First-principles data

| crystal | space group | case | experiment | method | result |
|---|---|---|---|---|---|
| hexagonal CsPbCO₃F | P6̄m2 | +0.5% biaxial strain in the (0001) plane | unstrained CsPbCO3F (P-6m2): volume 18.35 Å³/atom (293 K, diffraction) | DFT-r2SCAN | volume 18.2 Å³/atom |
| monoclinic InGa₂N₂As | Cm | - | - | DFT-PBEsol | density of states within about 0.4 eV of the Fermi level 0.051 states/eV per atom; highest zone-centre vibration of the computed cell 590.9 cm⁻¹; energy of mixing from In3N2As and Ga3N2As in the Imm2 structure -1.105 meV/atom |
| trigonal Hg₂Cd₄S₃Se₃ | P3m1 | - | - | SOGGA | elastic constant C44 12.87 GPa; Poisson's ratio (Hill average) 0.379; longitudinal speed of sound in a polycrystal 3.536 km/s; transverse speed of sound in a polycrystal 1.561 km/s; elastic Debye temperature 176.2 K |
| tetragonal SrCa₂NP | P4/mmm | - | - | DFT-r2SCAN | lowest optical phonon at the zone centre (negative if imaginary) -63.97 cm⁻¹ |